At the DFT-r2SCAN level, Rh5Pd4 (space group I4/mmm, No. 139) shows a cell volume per atom of 14.3 Å3/atom.
According to PET-OMAD-S (machine-learned potential), Cd3SSe2 (space group P3m1, No. 156) has a cell volume per atom of 27.0 Å3/atom.
According to DD-RSH-CAM, VAsO5 (space group P4/nmm, No. 129) has a calculated minimum direct band gap of 5.450 eV and an optical transition energy (median) of 10.26 eV.
At the r2SCAN+rVV10 level, Y8Fe2InGa5 (space group I4/mmm, No. 139) (on the lattice of Sc8Fe2InGa5) shows a near-Fermi-level density of states (DOS, window half-width ≈ 0.4 eV) of 0.414 states/eV per atom.
According to DFT-PBEsol, K6H2ClF3 (space group Cm, No. 8) has an electron effective mass of 0.53 m_0.
When unstrained Lu2O3 (Ia-3) is measured, the refractive index is 1.9349 (single crystal, at 589.3 nm, small-prism refractometry). At the HSE06+BSE level, Lu2O3 (space group Cmcm, No. 63) (-3% biaxial strain in the (010) plane) shows a R at 589 nm of 12.98 % and a 589 nm refractive index of 2.127.
According to PET-OMat-S (machine-learned potential), Cs2ThI6 (space group Fm-3m) (remark: without LO-TO splitting) has a highest phonon wavenumber at q = 0 (without LO–TO splitting) of 143 1/cm.
At the DFT-r2SCAN level, Zr3NbN (space group Pm-3m, No. 221) shows a near-Fermi-level density of states (DOS, window half-width ≈ 0.2 eV) of 0.571 states/eV per atom, a G_VRH of 82.04 GPa, a polycrystalline Young's modulus (Hill) of 209.4 GPa, a second-order elastic constant C11 of 241.3 GPa, a second-order elastic constant C12 of 113.5 GPa and a second-order elastic constant C44 of 96.95 GPa.
According to vdW-DF-cx, Mn2Mo3Pt2Ni3 (space group P4/mmm, No. 123) (+2% biaxial strain in the (110) plane) has a near-Fermi-level density of states (DOS, window half-width ≈ 0.2 eV) of 0.894 states/eV per atom, a degree of spin polarisation around EF of -6.67 % and a max. atomic spin moment ms of 3.263 μB.
According to DFT-r2SCAN, Cd6SnS3Se4 (space group Cm, No. 8) (on the lattice of Pb6SnS3Se4) has a calculated minimum direct band gap of 1.362 eV.
According to DFT-PBEsol, Mn2Co3Au3 (space group Pmmm, No. 47) (on the lattice of Mn2Pd3Au3) has a calculated band gap Eg of 0.00 eV.
According to optB88-vdW, CoGe2 (space group Cmce, No. 64) has a near-Fermi-level density of states (DOS, window half-width ≈ 0.4 eV) of 0.457 states/eV per atom.